Compound  Symmetry  Case  Functional  Remark  Result  experimental value
GaIn2N3  P3m1  -  PET-MAD-S 1.6 (machine-learned potential)  -  elastic constant C44 55.15 GPa; Poisson's ratio (Hill average) 0.312; Vickers hardness (empirical estimate) 9.792 GPa; longitudinal speed of sound in a polycrystal 5.968 km/s; transverse speed of sound in a polycrystal 3.117 km/s; elastic Debye temperature 429.2 K  -
ScV2N2I  #187  -  PET-OMat-S (machine-learned potential)  -  elastic constant C44 53.99 GPa; Poisson's ratio (Hill average) 0.227; longitudinal speed of sound in a polycrystal 5.990 km/s; transverse speed of sound in a polycrystal 3.562 km/s; elastic Debye temperature 484.9 K  -
LaCoPtSi2  #119  -  PET-OMat-S (machine-learned potential)  -  elastic constant C44 91.05 GPa  -
Ag  #225  -  PBE  -  elastic constant C44 43.55 GPa; Poisson's ratio (Hill average) 0.360; longitudinal speed of sound in a polycrystal 3.600 km/s; transverse speed of sound in a polycrystal 1.682 km/s; elastic Debye temperature 215.9 K  C44 = 45.3 GPa (single crystal, 298 K), Poisson's ratio = 0.37 (fcc, annealed), longitudinal speed of sound = 3.65 km/s (isotropic), transverse speed of sound = 1.6 km/s (0.99 fine), Debye temperature = 225 K (fcc, bulk value)
Mn3Ni3SbP2  #174  -  SevenNet-l3i5 (machine-learned potential)  -  elastic constant C44 53.23 GPa  -
Fe5Pd4Pt  P4/mmm  -  EAM (force field)  -  elastic constant C44 86.41 GPa; Poisson's ratio (Hill average) 0.360; longitudinal speed of sound in a polycrystal 4.758 km/s; transverse speed of sound in a polycrystal 2.228 km/s; elastic Debye temperature 315.6 K  -
Pd3Pt3GeSi2  #174  -  MACE-MPA-0 (machine-learned potential)  -  elastic constant C44 58.37 GPa; Poisson's ratio (Hill average) 0.386; longitudinal speed of sound in a polycrystal 4.394 km/s; transverse speed of sound in a polycrystal 1.892 km/s; elastic Debye temperature 257.8 K  -
HfVN2  #164  -  PET-OMat-S (machine-learned potential)  -  elastic constant C44 135.5 GPa; Poisson's ratio (Hill average) 0.259; longitudinal speed of sound in a polycrystal 6.409 km/s; transverse speed of sound in a polycrystal 3.655 km/s; elastic Debye temperature 549.6 K  -
MoMnN  #119  -  MACE-MPA-0 (machine-learned potential)  -  elastic constant C44 79.64 GPa; Poisson's ratio (Hill average) 0.246; longitudinal speed of sound in a polycrystal 5.920 km/s; transverse speed of sound in a polycrystal 3.438 km/s; elastic Debye temperature 506.2 K  -
Al3B2P2As3  #160  -  MACE-MPA-0 (machine-learned potential)  -  elastic constant C44 30.64 GPa; Poisson's ratio (Hill average) 0.301; Vickers hardness (empirical estimate) 5.513 GPa; longitudinal speed of sound in a polycrystal 6.108 km/s; transverse speed of sound in a polycrystal 3.259 km/s; elastic Debye temperature 407.6 K  -
LaSe  #225  keeping the LaS lattice  PBE  -  elastic constant C44 12.82 GPa; Poisson's ratio (Hill average) 0.345  -
face-centered cubic Ir  -  -  PBEsol  -  elastic constant C44 283.7 GPa; Poisson's ratio (Hill average) 0.241; longitudinal speed of sound in a polycrystal 5.617 km/s; transverse speed of sound in a polycrystal 3.281 km/s; elastic Debye temperature 448.5 K  C44 = 256 GPa (fcc, 298 K), Poisson's ratio = 0.26, longitudinal speed of sound = 5.444 km/s (298 K, quasi-isotropic), transverse speed of sound = 3.29 km/s (polycrystal), Debye temperature = 420 K (cubic)
CoCuAl  #156  -  MACE-MPA-0 (machine-learned potential)  -  elastic constant C44 58.21 GPa; Poisson's ratio (Hill average) 0.320; longitudinal speed of sound in a polycrystal 5.581 km/s; transverse speed of sound in a polycrystal 2.870 km/s; elastic Debye temperature 415.9 K  -
SnCSi6  #160  -  PET-OMAD-S (machine-learned potential)  -  elastic constant C44 44.96 GPa  -
CaTiO2Se  #156  -  MACE-MPA-0 (machine-learned potential)  -  elastic constant C44 67.06 GPa; Poisson's ratio (Hill average) 0.329; longitudinal speed of sound in a polycrystal 5.978 km/s; transverse speed of sound in a polycrystal 3.015 km/s; elastic Debye temperature 406.1 K  -
BaSrZr2O6  #121  -  rigid-ion Morse (force field)  -  elastic constant C44 77.80 GPa; Poisson's ratio (Hill average) 0.244; longitudinal speed of sound in a polycrystal 7.080 km/s; transverse speed of sound in a polycrystal 4.121 km/s; elastic Debye temperature 558.0 K  -
α-Fe  -  -  AM05  -  elastic constant C44 121.1 GPa; largest spin moment on one atom 2.159 μB; Poisson's ratio (Hill average) 0.293; longitudinal speed of sound in a polycrystal 6.270 km/s; transverse speed of sound in a polycrystal 3.395 km/s; elastic Debye temperature 509.5 K  C44 = 116 GPa (α, 298 K), ordered moment = 2.2 μB (bcc, for Fe, 0 K, neutron diffraction), Poisson's ratio = 0.28 (welded), longitudinal speed of sound = 5912 m/s (bcc, polycrystal), transverse speed of sound = 3240 m/s (298 K, Armco iron), Debye temperature = 464 K (α, calorimetric, low-temperature limit)
SiGe  #156  -  PET-OMat-S (machine-learned potential)  -  elastic constant C44 46.44 GPa; Poisson's ratio (Hill average) 0.207; Vickers hardness (empirical estimate) 7.967 GPa; longitudinal speed of sound in a polycrystal 6.121 km/s; transverse speed of sound in a polycrystal 3.722 km/s; elastic Debye temperature 437.2 K  -
Na6BiAs  #123  -  LDA  doubtful  elastic constant C44 27.04 GPa; Poisson's ratio (Hill average) 0.291; longitudinal speed of sound in a polycrystal 3.388 km/s; transverse speed of sound in a polycrystal 1.838 km/s; elastic Debye temperature 213.2 K  -
NaAgIBr  #160  -  PET-MAD-S 1.6 (machine-learned potential)  -  elastic constant C44 9.57 GPa; Poisson's ratio (Hill average) 0.344; longitudinal speed of sound in a polycrystal 2.815 km/s; transverse speed of sound in a polycrystal 1.371 km/s; elastic Debye temperature 150.8 K  -
In2PAs  #115  -  GFN1-xTB (tight binding)  -  elastic constant C44 23.72 GPa; Poisson's ratio (Hill average) 0.358; Vickers hardness (empirical estimate) 2.852 GPa; longitudinal speed of sound in a polycrystal 4.089 km/s; transverse speed of sound in a polycrystal 1.922 km/s; elastic Debye temperature 214.1 K  -
MgZnSn2O6  R3  -  SevenNet-l3i5 (machine-learned potential)  -  elastic constant C44 41.72 GPa; Poisson's ratio (Hill average) 0.324; longitudinal speed of sound in a polycrystal 6.037 km/s; transverse speed of sound in a polycrystal 3.083 km/s; elastic Debye temperature 451.3 K  -
WTa3  #123  -  EAM (force field)  -  elastic constant C44 101.1 GPa; Poisson's ratio (Hill average) 0.331; longitudinal speed of sound in a polycrystal 4.335 km/s; transverse speed of sound in a polycrystal 2.177 km/s; elastic Debye temperature 280.9 K  -
Hf2W2C3  R-3m  -  PET-OMat-S (machine-learned potential)  -  elastic constant C44 58.14 GPa  -
MgCd2CuO4  P3m1  -  MACE-MPA-0 (machine-learned potential)  -  elastic constant C44 13.35 GPa  -
bcc Ta  -  -  PBE  -  elastic constant C44 76.48 GPa; Poisson's ratio (Hill average) 0.350; longitudinal speed of sound in a polycrystal 4.150 km/s; transverse speed of sound in a polycrystal 1.993 km/s; elastic Debye temperature 253.3 K  C44 = 81.8 GPa (single crystal, 298 K), Poisson's ratio = 0.35 (annealed), longitudinal speed of sound = 4159 m/s (293 K), transverse speed of sound = 2 km/s (293 K), Debye temperature = 245 K (representative value)
Ag2FeNi3O8  R-3m  -  MACE-MPA-0 (machine-learned potential)  -  elastic constant C44 26.66 GPa  -
antifluorite Li2Se  -  -  r2SCAN+D3(BJ)  -  elastic constant C44 31.42 GPa; Poisson's ratio (Hill average) 0.186; longitudinal speed of sound in a polycrystal 5.091 km/s; transverse speed of sound in a polycrystal 3.161 km/s; elastic Debye temperature 399.4 K  -
Zr4AlN3  #194  -  PET-MAD-S 1.6 (machine-learned potential)  -  elastic constant C44 130.3 GPa  -
CrFe3O6  #146  -  CHGNet 0.3.0 (machine-learned potential)  -  elastic constant C44 56.96 GPa; Poisson's ratio (Hill average) 0.328; longitudinal speed of sound in a polycrystal 6.505 km/s; transverse speed of sound in a polycrystal 3.291 km/s; elastic Debye temperature 501.0 K  -
rock-salt VC  -  -  r2SCAN  -  elastic constant C44 214.1 GPa; Poisson's ratio (Hill average) 0.210; longitudinal speed of sound in a polycrystal 10.38 km/s; transverse speed of sound in a polycrystal 6.289 km/s; elastic Debye temperature 997.6 K  Poisson's ratio = 0.22 (298 K)
CuInSn2P4  #82  -  PET-OMAD-S (machine-learned potential)  -  elastic constant C44 42.23 GPa  -